Simulation summary

## VRhZn (space group P4/nmm)
r2SCAN+D3(BJ)-ATM results
density of states N(E) averaged over approximately EF ± 0.4 eV: 0.612 states/eV per atom

## NbRhNi4 (space group F-43m)
PBEsol results
density of states N(E) averaged over approximately EF ± 0.4 eV: 1.192 states/eV per atom
VRH shear modulus G: 121.9 GPa
Young's modulus E in the Hill approximation: 315.2 GPa
elastic tensor component C11: 410.3 GPa
elastic tensor component C12: 175.3 GPa
elastic tensor component C44: 124.9 GPa

## KTiF2Cl2 (space group P4/mmm)
PBEsol results
density of states N(E) averaged over approximately EF ± 0.4 eV: 0.392 states/eV per atom
spin polarization near EF: 95.81 %
max. atomic spin moment ms: 0.745 Bohr magnetons

## Mg2LaPd2 (space group Fmmm)
PBEsol results
density of states N(E) averaged over approximately EF ± 0.4 eV: 0.523 states/eV per atom

## ZrScPd4Zn6 (space group I4mm)
vdW-DF-C09 results
density of states N(E) averaged over approximately EF ± 0.4 eV: 0.546 states/eV per atom

## MoPb2 (space group I4/mcm)
WC results
density of states N(E) averaged over approximately EF ± 0.4 eV: 0.651 states/eV per atom

## PbSi7C2Ge6 (space group Imm2), -0.8% uniaxial deformation along [001]
HSE06 results
density of states N(E) averaged over approximately EF ± 0.4 eV: 0.152 states/eV per atom

## delta-yttrium(II) hydride
r²SCAN results
density of states N(E) averaged over approximately EF ± 0.4 eV: 0.215 states/eV per atom
Drude ħω_p (rms average over x, y and z): 4.744 eV
directionally averaged resistivity–mean free path product: 15.08 10⁻¹⁶ Ω m²
lab value: YH2 (Fm-3m): plasma energy = 4.45 eV (film, ellipsometry)

## ZnCdO2 (space group P4/mmm)
vdW-DF3-opt2 results
density of states N(E) averaged over approximately EF ± 0.4 eV: 0.149 states/eV per atom
E_mix (ref. ZnO and CdO, both Fm-3m): 106.6 meV atom⁻¹

## Nb4CuAl (space group I422)
HSE06 results
density of states N(E) averaged over approximately EF ± 0.4 eV: 0.664 states/eV per atom
highest zone-center phonon frequency of the computed cell: 406.7 cm-1

## SrCa3Ag6In2 (space group Pm)
PBEsol results
density of states N(E) averaged over approximately EF ± 0.4 eV: 0.525 states/eV per atom
VRH shear modulus G: 17.67 GPa
Young's modulus E in the Hill approximation: 47.78 GPa
highest zone-center phonon frequency of the computed cell: 180.1 cm-1
E_mix (ref. Sr2Ag3In and Ca2Ag3In, both Cm): 3.770 meV atom⁻¹
νH: 0.352

## Al2HfN2 (space group C2/m)
HSEsol results
density of states N(E) averaged over approximately EF ± 0.4 eV: 0.249 states/eV per atom

## Mo2WRh5 (space group Amm2)
rev-vdW-DF2 results
density of states N(E) averaged over approximately EF ± 0.4 eV: 0.791 states/eV per atom

## Ta4WCr (space group P4/mmm)
rVV10 results
density of states N(E) averaged over approximately EF ± 0.4 eV: 1.016 states/eV per atom

## Mg2Ga2PN (space group Imma)
r²SCAN results
density of states N(E) averaged over approximately EF ± 0.4 eV: 0.181 states/eV per atom
highest zone-center phonon frequency of the computed cell: 711.0 cm-1

## BaAg2 (space group P6/mmm)
PBEsol results
density of states N(E) averaged over approximately EF ± 0.4 eV: 0.442 states/eV per atom

## SrAu2Al3 (space group P6/mmm)
PBEsol results
density of states N(E) averaged over approximately EF ± 0.4 eV: 0.347 states/eV per atom
highest zone-center phonon frequency of the computed cell: 369.4 cm-1

## Ag4CuAu3P4 (space group I-42m)
r²SCAN results
density of states N(E) averaged over approximately EF ± 0.4 eV: 0.364 states/eV per atom

## ZrMoSi (space group Pnma)
PBEsol results
density of states N(E) averaged over approximately EF ± 0.4 eV: 0.472 states/eV per atom
VRH shear modulus G: 106.0 GPa
Young's modulus E in the Hill approximation: 268.4 GPa
νH: 0.266
longitudinal sound velocity vl (polycrystalline): 6.794 km s⁻¹
polycrystalline transverse sound velocity: 3.834 km s⁻¹

## YPt3P (space group P4mm)
WC results
density of states N(E) averaged over approximately EF ± 0.4 eV: 0.488 states/eV per atom

## Hf2SnPtSe8 (space group P3m1), cell parameters taken from Hf2SnPtS8
r2SCAN+rVV10 results
density of states N(E) averaged over approximately EF ± 0.4 eV: 0.115 states/eV per atom

## molybdenum trisulphide (MoS3) (space group Imma)
PBEsol results
density of states N(E) averaged over approximately EF ± 0.4 eV: 0.611 states/eV per atom

## ScTiZr6Cu4 (space group I4mm), -2.4% equibiaxial strain in (001)
LDA results
density of states N(E) averaged over approximately EF ± 0.4 eV: 0.762 states/eV per atom

## TaVIr6Al4 (space group I4/mmm), +1.2% uniaxial strain along [001]
LDA results
density of states N(E) averaged over approximately EF ± 0.4 eV: 0.377 states/eV per atom